C6H21BN3P (Cc): theory against experiment

Volume: calculated: optPBE-vdW 8.461 Å³/atom; r2SCAN+rVV10 8.08 Å³/atom; rVV10 8.124 Å³/atom; r2SCAN+D3(BJ) 7.92 Å³/atom; HSE06+D3(BJ) 8.06 Å³/atom; PET-OMAD-S+D3(BJ) (machine-learned potential) 7.901 Å³/atom | lab: 8.66 Å³/atom (158 K, diffraction)